Computed values

- wolframite-type MgMoO4 (P2/c), Cd substituting for Mo, 1 in 4: TASK (remark: doubtful) computed widest gap near the Fermi level 1.670 eV; vs observed: undoped MgMoO4 (C2/m): band gap 4.97 eV (single crystal, optical absorption edge)